Computed values

compound & space group & system & theory & remark & result & experimental value \\
\hline
Pb$_2$CGe & Cm & - & PET-OMat-S (machine-learned potential) & - & cell volume per atom 24.5 Å3/atom & - \\
zinc-blende AlAs & - & biaxial ε$_∥$ = +2.25%, (001) plane & r²SCAN & - & calculated direct gap E$_g$,dir 2.270 eV & unstrained AlAs (F-43m): smallest direct gap 3.02 eV (at room temperature) \\
GaInPAs & Cm & - & GW (G0W0 from PBE) & - & calculated direct gap E$_g$,dir 0.723 eV & - \\
Ni$_2$PBr & P3m1 & - & PBEsol & - & calculated density 5.540 g cm⁻³; avg. NN distance r$_{NN}$ 2.189 Å; lattice parameter along the a axis 3.420 Å; c-axis length 6.755 Å; mean distance d$_{avg}$ of the 4 nearest atoms from the Br site 2.380 Å & - \\
ZrNbSi2 & Pmmm & - & PBE & - & cell volume per atom 17.1 Å3/atom & - \\
ZrTiO4 & P-4m2 & - & TPSS & - & cell volume per atom 10.6 Å3/atom & - \\
AlGaYN$_3$ & I4mm & cell parameters taken from YScAlN$_3$ & PBEsol & - & calculated band gap E$_g$ 0.41 eV & - \\
Al$_4$NiIr$_2$Co & I4mm & - & WC & - & electronic DOS in a window of about ±0.2 eV centered on the Fermi energy 0.376 states/eV per atom & - \\
alpha-AlLiO$_2$ & - & biaxial ε$_∥$ = -1%, (0001) plane & SevenNet-0 (machine-learned potential) & - & cell volume per atom 8.2 Å3/atom & unstrained AlLiO2 (P41212): volume 10.52 Å³/atom (diffraction) \\
FeRbTe$_2$ & C2/c & biaxial ε$_∥$ = -1.5%, (100) plane & PBE & doubtful: the gap is so narrow that the bands may be inverted & m$_e$* 1.96 m₀ & - \\
GaAlN2 & P3m1 & +0.8% biaxial strain in the (0001) plane & HSE06@PBE & - & calculated direct gap E$_g$,dir 3.879 eV & - \\
GeSiN$_2$O & P2$_1$ & biaxial ε$_∥$ = -3%, (100) plane & PBEsol & - & hole effective mass (harmonic mean over directions) 1.652 m₀ & - \\
brucite MgH2O2 & P-3m1 & - & MACE-MPA-0+D3(BJ) (machine-learned potential) & - & lowest zone-centre optic mode frequency (negative when imaginary) 281.8 cm⁻¹ & - \\
MoWSe$_4$ & P2$_1$/m & -1.2% uniaxial deformation along [100] & PBE+D3(BJ) & - & cell volume per atom 20.2 Å3/atom & - \\
BAlN2 & P4/mmm & - & PBEsol & - & cell volume per atom 7.0 Å3/atom & - \\
TiSSe & - & sheet & HSE06 & - & calculated direct gap E$_g$,dir 1.440 eV & - \\